Simulation summary

We ran r²SCAN on the CuPt-ordered Ga<sub>2</sub>AsSb (11-20) surface (film 4.2 angstroms in thickness) and found that its calculated band gap is 1.5 eV. In experiments on bulk GaAs0.5Sb0.5 (alloy, F-43m), the band gap is 0.81 eV.
We ran r2SCAN+SOC on a (100) film of Ag3Sn (about 7 Å thick, with Pd for the outermost Ag) and found that its calculated band gap is 0.0 eV.
When a two-dimensional structure of Ge<sub>6</sub>As<sub>5</sub>P is calculated with revPBE, the calculated band gap is 1.5 eV.
We ran HSEsol on the hexagonal-diamond germanium (11-20) surface (8.0 Å thick hydrogen-passivated film) and found that its calculated band gap is 2.0 eV.
We ran HSE06@PBE on the Sn<sub>2</sub>GeSeTe<sub>2</sub> (11-20) surface (P3m1, trigonal) (film 4.3 angstroms in thickness) and found that its calculated band gap is 1.4 eV.
When Zr<sub>2</sub>TaTiSi<sub>8</sub> (Cm, monoclinic) is calculated with SCAN, the calculated band gap is 0.0 eV.
When CuAu-ordered Ga<sub>2</sub>AsP is calculated with HSE06@PBE, the calculated band gap is 1.6 eV. When Ga2AsP (alloy, F-43m) is measured, the band gap is 2.0 eV (300 K).
We ran PBE+D3 on Al5InP6 (P31m) and found that its calculated band gap is 1.9 eV.